DFT results

- MgMoN2 [P63/mmc]: vdW-DF-C09 volume 9.7 Å³/atom; vs expt.: volume = 9.68 Å³/atom (298 K, diffraction)
- Ba2 Br1 C1 I1 N2 [Cm, No. 8]: PBEsol computed band gap 3.85 eV
- Ga2 O6 Si1 Zn1 [P-3m1, No. 164]: r²SCAN+D3(BJ) lowest optical phonon at the zone centre (negative if imaginary) 43.49 cm⁻¹
- Li1 Rh2 Sn1 [Fm-3m, No. 225]: r2SCAN volume 14.5 Å³/atom
- C2 Ge2 Mn3 Ta1 [P3m1, No. 156]: HSE06 net magnetic moment 1.28 μB/atom
- Al1 B1 N2 [Pm, No. 6], +1.5% biaxial (100) strain at constant perpendicular cell length: HSE06 computed band gap 2.68 eV
- Lu2 S4 Sc1 [Cm, No. 8]: PBEsol formation energy -2.07 eV/atom
- V6NiPt [Pm-3]: PET-OMat-S (machine-learned potential) formation energy -0.29 eV/atom
- Ga1 Mg3 N1 [Pm-3m, No. 221]: WC density of states within about 0.2 eV of the Fermi level 0.315 states/eV per atom
- GaAl2N3 [Imm2], +2% biaxial strain in the (001) plane: HSE06 computed smallest direct gap 4.433 eV; vs expt.: GaAl2N3 (alloy, P63mc): band gap = 4.87 eV (film, optical transmittance and reflectance)
- Cl6 Cs2 Si1 [Fm-3m, No. 225]: PBEsol (remark: doubtful) hole mass (harmonic mean over directions) 2.037 m_e
- Co1 Ir1 Nb2 Si4 Zr2 [C222, No. 21]: HSE12s density of states within about 0.2 eV of the Fermi level 0.407 states/eV per atom, spin polarisation near the Fermi level 2.32 %, largest spin moment on one atom 2.035 μB
- Ag3 Ge1 Zr2 [Pmm2, No. 25]: r2SCAN (remark: without LO-TO splitting) highest zone-center phonon frequency 211 cm-1
- Nb8AsP7 [Cmm2]: rev-vdW-DF2 density of states within about 0.4 eV of the Fermi level 0.274 states/eV per atom
- Sr5LaMg2Ag4 [I4/mmm]: PBEsol bulk modulus 30 GPa
- C1 Si1 Sn2 [C2, No. 5]: rev-vdW-DF2 formation energy 0.45 eV/atom
- Au2 In1 [Fd-3m, No. 227]: HSE06 (remark: without LO-TO splitting) highest zone-center phonon frequency 204 cm-1
- Al1 Bi1 F6 [R-3, No. 148], at p = 12 GPa: PBEsol+D3 computed smallest direct gap 5.039 eV
- Li2 Na1 Rh3 Sn3 Zr3 [Imm2, No. 44], at p = 12 GPa: HISS volume 15.6 Å³/atom
- Al1 O4 W1 [C2/m, No. 12]: HSE06 formation energy -2.52 eV/atom
- Br5 K2 Sb1 [C2, No. 5]: r²SCAN+D3(BJ) (remark: doubtful: it includes the strain energy of another functional's geometry) formation energy -1.48 eV/atom
- Cu4 Hf1 Mg1 Zn2 [P4/mmm, No. 123]: PBEsol volume 13.9 Å³/atom
- F6 Li1 Os1 [P312, No. 149]: PBEsol+U volume 12.2 Å³/atom
- Ge1 Ir1 [P2<sub>1</sub>3, No. 198], fixed CoGe cell: HSE06 density of states within about 0.2 eV of the Fermi level 0.062 states/eV per atom